Task: estimate the DFT-r2SCAN result for Pt replacing Fe (next to 12 Ni) in MnFe3Ni8 [F222] (1 in 9).
Answer: cell length a 4.991 Å, b-axis length 7.208 Å, c 15.01 Å, average nearest-neighbor distance at the 12-coordinate dopant site 2.550 Å and ΔV/V (per-atom volumes) 1.080 %

Q: What does DFT-r2SCAN give for Ag14GaSn [Amm2]?
A: The cell length a is 9.435 Å, the b-axis length is 5.861 Å and the c is 10.20 Å.

Q: What does DFT-r2SCAN give for Cl replacing N in Ti2AlN MAX phase (1 in 8)?
A: The cell length a is 3.009 Å, the c is 13.71 Å, the average nearest-neighbor distance at the 6-coordinate dopant site is 2.275 Å and the ΔV/V (per-atom volumes) is 2.854 %.

Task: estimate the DFT-r2SCAN result for double perovskite LiLa2ReO6.
Answer: cell length a 5.605 Å, b-axis length 5.715 Å and c 9.551 Å
Measurements on it find a = 5.583, b = 5.676 Å (295 K, powder diffraction, on the paper's own axes).

Task: estimate the DFT-r2SCAN result for Si2GeSn [Ama2].
Answer: cell length a 4.060 Å, b-axis length 11.58 Å and c 8.233 Å

Q: What does DFT-r2SCAN give for Sb replacing Se in a sheet of NbWS3Se (1 in 6)?
A: The cell length a is 3.301 Å, the b-axis length is 5.714 Å, the thickness excluding van der Waals radii is 3.697 Å, the average nearest-neighbor distance at the 3-coordinate dopant site is 2.848 Å and the relative change in area per atom is -0.739 %.

Task: estimate the DFT-r2SCAN result for Ga replacing Ge (site 6 of 7) in Ge7S2Se2Te3 [Cm] (1 in 28).
Answer: cell length a 7.720 Å, b-axis length 3.991 Å, c 22.93 Å, average nearest-neighbor distance at the 6-coordinate dopant site 2.888 Å and ΔV/V (per-atom volumes) -0.446 %

Q: What does DFT-r2SCAN give for Ge substituting for Al in AlNbO4 [I41md] (1 in 6)?
A: The cell length a is 6.454 Å, the c is 5.968 Å, the average nearest-neighbor distance at the 6-coordinate dopant site is 1.915 Å and the ΔV/V (per-atom volumes) is 0.434 %.

Q: What does DFT-r2SCAN give for Hf2WPb [P4/mmm]?
A: The cell length a is 3.515 Å, the c is 6.597 Å, the calculated density is 15.24 g cm⁻³, the average distance from each atom to its closest neighbor is 2.944 Å and the average bond length from W to its 8 closest atoms is 2.902 Å.

Q: What does DFT-r2SCAN give for Sn replacing Ga in CaMgGa2 [P4/mmm] (1 in 16)?
A: The cell length a is 3.490 Å, the c is 7.016 Å, the average nearest-neighbor distance at the 13-coordinate dopant site is 3.215 Å and the ΔV/V (per-atom volumes) is 1.701 %.

Q: What does DFT-r2SCAN give for Ge replacing Bi in RbInBiH [R3m] (1 in 8)?
A: The cell length a is 4.638 Å, the c is 20.42 Å, the average nearest-neighbor distance at the 3-coordinate dopant site is 2.689 Å and the ΔV/V (per-atom volumes) is -2.203 %.

Q: What does HSE06+D3 give for Hf3ZrS8 [R-3m]?
A: The cell length a is 7.258 Å, the c is 18.42 Å, the calculated density is 5.235 g cm⁻³, the average distance from each atom to its closest neighbor is 2.535 Å and the average spacing between adjacent layers is 6.139 Å.